First-principles data

Sc₃Au₂Zn₄ [#12] was studied in r2SCAN, where its mean atomic volume equals 17.6 A^3/atom.
Pb₂GeTe₄ [#11] was studied in PBEsol, where its mean atomic volume equals 31.7 A^3/atom.
ordered Sr₀.₂Ba₀.₈O [#12] was studied in rigid-ion Morse (force field), where its mean atomic volume equals 20.0 A^3/atom.
Within MACE-MPA-0 (machine-learned potential), ordered MgW₀.₅Mo₀.₅ [#99] is found to have a mean atomic volume of 18.1 A^3/atom.
ordered Ba₀.₅Ca₁.₅Rh₃Cu [#160] was studied in MACE-MPA-0 (machine-learned potential), where its mean atomic volume equals 18.7 A^3/atom.
Within LDA, B1 uranium arsenide is found to have a mean atomic volume of 22.3 A^3/atom. Experimentally, UAs (Fm-3m) has a volume of 23.96 Å³/atom (diffraction).
Within r2SCAN, CuPt-ordered InP₀.₅As₀.₅ [#160] is found to have a mean atomic volume of 27.1 A^3/atom.
Within r2SCAN+rVV10, Mo3WTe8 [Imm2] (-0.75% biaxial strain in the (010) plane) is found to have a mean atomic volume of 25.5 A^3/atom.
Within PBEsol, BaLaMn₂S₅ [#123] (-1.5% (001) biaxial strain) is found to have a mean atomic volume of 21.0 A^3/atom.
Within r2SCAN+D4, C₂N₂Te [#64] is found to have a mean atomic volume of 22.0 A^3/atom.
FeCr₂S₄ (iron chromium sulfide) [#227] (uniaxial strain ∥ [001]: -0.5%) was studied in PBEsol, where its mean atomic volume equals 16.3 A^3/atom. In the lab, unstrained FeCr2S4 (Fd-3m) shows a volume of 17.85 Å³/atom (diffraction).
Within HSE06+D3, C₅H₉Br₄Hg₂NO₂ [#1] is found to have a mean atomic volume of 15.2 A^3/atom.
Within PBEsol, Sr₃V₂Se₇ [#139] is found to have a mean atomic volume of 24.5 A^3/atom.
Within PET-OMat-S (machine-learned potential), Au₂InBi [#47] is found to have a mean atomic volume of 25.2 A^3/atom.
BeCAs₂ [#122] was studied in LAK, where its mean atomic volume equals 15.7 A^3/atom.
Ca₂PbBiO₆ [#146] (-0.5% (10-10) biaxial strain) was studied in PBEsol, where its mean atomic volume equals 14.5 A^3/atom.
LaY₂Co₄Ga₂ [#12] was studied in SevenNet-l3i5 (machine-learned potential), where its mean atomic volume equals 18.3 A^3/atom.
ordered Ge₀.₅Sn₀.₅Pb₃C₃ [#160] was studied in r2SCAN, where its mean atomic volume equals 20.2 A^3/atom.
CoPS [P21/c] was studied in HSE06, where its mean atomic volume equals 13.3 A^3/atom.
Nb2MnIr2NiAl2 [P-4m2] was studied in r2SCAN, where its mean atomic volume equals 14.2 A^3/atom.
Al₂GeSe [#122] (-1.6% (001) biaxial strain) was studied in r2SCAN+D3(BJ), where its mean atomic volume equals 23.1 A^3/atom.
Within PBEsol, NaTe [#55] is found to have a mean atomic volume of 27.7 A^3/atom.
Within PBEsol, Nb5Cr [Cmmm] (-1% biaxial strain in the (001) plane) is found to have a mean atomic volume of 16.3 A^3/atom.
Within SCAN+rVV10, Nb₈Rh [#69] is found to have a mean atomic volume of 17.2 A^3/atom.
ordered Hg₀.₂Zn₀.₈S₀.₆Se₀.₄ [#44] was studied in PET-OMat-S (machine-learned potential), where its mean atomic volume equals 22.8 A^3/atom.
CoAu₅ [#123] (+1.5% (001) biaxial strain) was studied in MACE-MPA-0 (machine-learned potential), where its mean atomic volume equals 17.1 A^3/atom.
ordered Cd₀.₇₅Hg₀.₂₅Te [#221] was studied in rMS-RPBEl, where its mean atomic volume equals 28.1 A^3/atom.
Within OFR2, Cr₂CN [#40] is found to have a mean atomic volume of 8.1 A^3/atom.
NaBa2O6I [Fm-3m] was studied in BEEF-vdW, where its mean atomic volume equals 15.1 A^3/atom.
PtAu₅ [#189] (uniaxial strain ∥ [1-100]: -1%) was studied in PBEsol, where its mean atomic volume equals 16.6 A^3/atom.
Within PBEsol, Pb₃SiO₅ [#140] is found to have a mean atomic volume of 14.6 A^3/atom.
Within LAK, YGe₂TaO₈ [#119] (uniaxial strain ∥ [001]: +3%) is found to have a mean atomic volume of 12.3 A^3/atom.